Computed values

According to HSE06, MgAl2S4 in Fd-3m has a computed band-gap energy of 3.51 eV. Measurements on MgAl2S4 (Pnma) find a band gap of 4.33 eV (single crystal, 13 K, optical absorption).
At the optB88-vdW level, a Hf2ZrC3(10-10) slab in P-3m1, trigonal (thickness t = 5.7 Å) shows a computed band-gap energy of 0.00 eV.
At the PBEsol level, a MnCo(110) slab in Pm-3m, cubic (thickness t = 6.0 Å) shows a computed band-gap energy of 0.00 eV.
According to HSE06@PBE, a GaAl2PAs2(11-20) slab in P3m1, trigonal (thickness t = 4.0 Å) has a computed band-gap energy of 2.61 eV.
According to optB86b-vdW, a two-dimensional (2D) nanosheet of BN (boron nitride) in P-6m2, hexagonal (2 ML) has a computed band-gap energy of 4.33 eV. Measurements on BN (P-6m2) find an optical gap of 6.1 eV (film, 1 layer, 10 K, deep-UV reflectance and photoluminescence).
According to PBE, the (11-20) surface of NiAs-type VP in P63/mmc (12.4 Å film) has a computed band-gap energy of 0.00 eV.
At the GW (G0W0@PBEsol) level, Mg4AsCl5 in P-62m shows a computed band-gap energy of 4.37 eV.
At the revPBE+D3(BJ) level, a two-dimensional (2D) nanosheet of Ga2TeSe in P-3m1, trigonal (3 ML) shows a computed band-gap energy of 0.89 eV. In the lab, GaTe0.5Se0.5 (alloy, monoclinic, C2/m) shows a band gap of 1.8 eV (nanostructure, photoluminescence).
According to PBEsol, a two-dimensional (2D) nanosheet of Janus PtSSe in P3m1, trigonal (2 ML) has a computed band-gap energy of 0.32 eV.
According to TPSS, BaLa2Cl8 in C2/m, monoclinic has a computed band-gap energy of 4.35 eV.
According to rev-vdW-DF2, α-germanium monosulfide has a computed band-gap energy of 1.07 eV. In the lab, it shows a band gap of 1.8 eV (orthorhombic).
At the PW91 level, Ru2PSb in Pmn2_1, orthorhombic shows a computed band-gap energy of 0.00 eV.